| Formula | Symmetry | System | Functional | Volume [Å³ per atom] | measured |
|---|---|---|---|---|---|
| CdGa5P4 | R3m, rhombohedral | - | DFT (PBE) | 23 | - |
| PbCaZrTiO6 | F-43m | - | SevenNet-0 (machine-learned potential) | 13 | - |
| Dy6Fe2Al | Immm, orthorhombic | - | DFT (PBE) | 25 | - |
| GaAlNP | Pmm2, orthorhombic | - | DFT (PBE) | 16 | - |
| FeCo2Ni | I4/mmm | - | EAM (force field) | 11 | - |
| zincblende magnesium selenide | - | - | DFT-LDA | 25 | - |
| MgGeSb2 | Pna21 | +0.5% biaxial strain in the (001) plane | DFT (PBEsol) | 31 | - |
| SiSn | P6_3mc, hexagonal | - | PET-OMAD-S (machine-learned potential) | 27 | - |
| Pb2AlNbO6 | P4/mmm, tetragonal | -1% (100) biaxial strain | PET-OMAD-S (machine-learned potential) | 12 | - |
| NaMgVO4 | Cmcm | - | PET-OMAD-S (machine-learned potential) | 12 | - |
| TiTaAl2 | C2/m, monoclinic | uniaxial strain ε = +0.75% along [010] | r2SCAN meta-GGA | 16 | - |
| RuCo2Cu | Cm, monoclinic | -3% (100) biaxial strain | DFT (PBE) | 12 | - |
| indium orthovanadate | I4_1/amd, tetragonal | - | PET-OMAD-S (machine-learned potential) | 12 | InVO4 (Cmcm): volume 13.53 Å³/atom (diffraction) |
| GeBiSb3Te7 | P3m1, trigonal | - | rVV10 | 34 | - |
| TiIn3N4 | Pm-3m, cubic | - | SevenNet-l3i5 (machine-learned potential) | 12 | - |
| rock-salt YS | Fm-3m | - | DFT (PBEsol) | 20 | volume 20.65 Å³/atom (diffraction) |
| HfNbTi2O8 | C2/m, monoclinic | - | MACE-MPA-0 (machine-learned potential) | 12 | - |
| Ga5AlP6 | C222, orthorhombic | - | PBEsol+D3(BJ) | 20 | - |
| beta-Si3N4 | P63/m | +0.75% biaxial strain in the (0001) plane | PET-MAD-S 1.6 (machine-learned potential) | 11 | unstrained Si3N4 (P63/m): volume 10.39 Å³/atom (200 K, diffraction) |
| HYO2 | Pmn2_1, orthorhombic | - | r2SCAN meta-GGA | 12 | - |
| cubic AlLaO3 | - | uniaxial strain ε = +2% along [110] | MACE-MPA-0+D3(BJ) (machine-learned potential) | 11 | unstrained AlLaO3 (Pm-3m): volume 11.11 Å³/atom (diffraction) |
| HfTiN2 | C2/m | +4.5% biaxial strain in the (100) plane | MACE-MPA-0 (machine-learned potential) | 11 | - |
| Fe2Co3Ni3 | P4mm | -3% biaxial strain in the (001) plane | MACE-MPA-0 (machine-learned potential) | 11 | - |
| CaSrHf2O6 | P4/mmm, tetragonal | - | DFT (PBEsol) | 14 | - |